Simulation summary

orthorhombic AgCsMgS2 [Cmme, orthorhombic], biaxially strained by +3% in the (010) plane by HISS+SOC (remark: without LO-TO splitting) → highest optical phonon frequency at Γ 375 cm⁻¹
Sr2AgGa [Fm-3m] by HSEsol → density of states within about 0.2 eV of the Fermi energy 0.650 states/eV per atom, avg. Fermi velocity v_F 5.380 10⁵ m/s
rhombohedral AgAlS2 [R-3m, rhombohedral], -3.6% strain applied along the [1-100] axis by r2SCAN50 → calculated smallest valence-to-conduction band gap at the same k-point 5.565 eV [experiment: unstrained AgAlS2 (I-42d): band gap = 3.13 eV (single crystal, room-temperature gap)]
monoclinic ordered AuGaSe1.5Te0.5 [C2, monoclinic] by PBEsol (remark: doubtful: the gap is so narrow that the bands may be inverted) → hole effective mass m_h* harmonically averaged over directions 0.363 mₑ
WRh [Pmma], +2.4% biaxial strain in the (010) plane by r2SCAN → longest Rh–neighbour distance in the first coordination sphere 2.844 Å, perpendicular strain ε_⊥ along the (010) normal -1.128 %
rhombohedral PdPtSr2 [R3m, rhombohedral] by r2SCAN+D3(BJ) → V/N 32.8 Å3/atom
rhombohedral Ge2S2Sb2Te3 [R3m, rhombohedral] by HSE06 → calculated bandgap 0.64 eV
Hg2Mg3S4Se [R3m] by r2SCAN+D4 → m_e* 0.15 mₑ
monoclinic Cu2S3Sn by HISS → V/N 20.1 Å3/atom [experiment: volume = 20.06 Å³/atom (293 K, diffraction)]
monoclinic BaBrH3Sr [C2/m, monoclinic] by r2SCAN+D3(BJ) → ⟨ε_∞⟩ 3.983, isotropically averaged refractive index n(λ → ∞) 1.996
tetragonal BaCdIn3 [I-4m2, tetragonal] by OFR2 (remark: doubtful: it includes the strain energy of another functional's geometry) → heat of formation -0.45 eV/atom
trigonal LaO6PtSb [P312, trigonal], biaxially strained by +1.6% in the (0001) plane by r2SCAN (remark: without LO-TO splitting) → highest optical phonon frequency at Γ 670 cm⁻¹
rhombohedral F6MgPb [R-3, rhombohedral], at the lattice parameters of CdPbF6 by r2SCAN (remark: without LO-TO splitting) → highest optical phonon frequency at Γ 549 cm⁻¹
tetragonal ordered ZnSn0.5Ge0.5N2 [I-4, tetragonal], +1% strain applied along the [001] axis by r2SCAN → calculated bandgap 1.13 eV
orthorhombic Co3PdRh [Cmmm, orthorhombic] by PET-OMat-S (machine-learned potential) → heat of formation 0.07 eV/atom
Mg2CdO3 [P-3m1] by N12 → ⟨ε_∞⟩ 3.961, isotropically averaged refractive index n(λ → ∞) 1.990, extraordinary minus ordinary refractive index 0.023
tetragonal BGa4P5 [I-4m2, tetragonal] by PBEsol (remark: without LO-TO splitting) → highest optical phonon frequency at Γ 627 cm⁻¹
tetragonal CuHf4Ni [P4/mmm, tetragonal] by TPSS (remark: doubtful: it includes the strain energy of another functional's geometry) → heat of formation -0.23 eV/atom
hexagonal ordered Hf0.5Ti0.5Ni3 [P-6m2, hexagonal] by PET-OMat-S (machine-learned potential) → bulk modulus K 190 GPa
PdCd2Au [Fmmm] by PET-MAD-S 1.6 (machine-learned potential) (remark: doubtful: the cell and its end members may not have kept one structure) → energy relative to the composition-weighted average of PdAu3 and PdCd3 in their I4/mmm forms -143.9 meV/atom
monoclinic S5TeVW2 [Cm, monoclinic] by MS1 → magnetization M 0.09 μB per atom
monoclinic InSe [C2/m, monoclinic], biaxially strained by -1.5% in the (100) plane by HSE06+D3 → lowest ω_opt(Γ) (< 0 if imaginary) 66.65 cm⁻¹
rhombohedral BaInLiPd [R3m, rhombohedral] by r2SCAN → calculated bandgap 0.00 eV
tetragonal O4SiTi [I-4m2, tetragonal] by PBEsol → Debye characteristic temperature from elastic data 454.4 K
tetragonal PbS2 [I4/mcm, tetragonal], +2.4% strain applied along the [100] axis by PBEsol → E(ε) − E(0) 1.556 meV/atom, uniaxial stress σ (positive in tension) 0.922 GPa
tetragonal AsTiZr [I4/mmm, tetragonal], P = 15 GPa by r2SCAN (remark: without LO-TO splitting) → highest optical phonon frequency at Γ 395 cm⁻¹
tetragonal RhTi2 [I4/mmm, tetragonal], biaxially strained by -1% in the (100) plane by r2SCAN+D3(BJ)-ATM → V/N 14.9 Å3/atom
orthorhombic AuCuPdZn [Pmmm, orthorhombic] by SevenNet-l3i5 (machine-learned potential) → heat of formation -0.29 eV/atom
tetragonal Co2CuMnN [P4/mmm, tetragonal] by HSE06 → magnetization M 1.47 μB per atom
hexagonal AgGaMn [P63/mmc, hexagonal] by PBEsol → lowest ω_opt(Γ) (< 0 if imaginary) 41.10 cm⁻¹
cubic Bi3GaO [Pm-3m, cubic] by MACE-MPA-0 (machine-learned potential) → lowest ω_opt(Γ) (< 0 if imaginary) -30.93 cm⁻¹
galena (PbS) [Fm-3m, cubic] by LDA (remark: without LO-TO splitting) → highest optical phonon frequency at Γ 93 cm⁻¹ [experiment: highest zone-centre phonon = 65 cm⁻¹ (at 300 K)]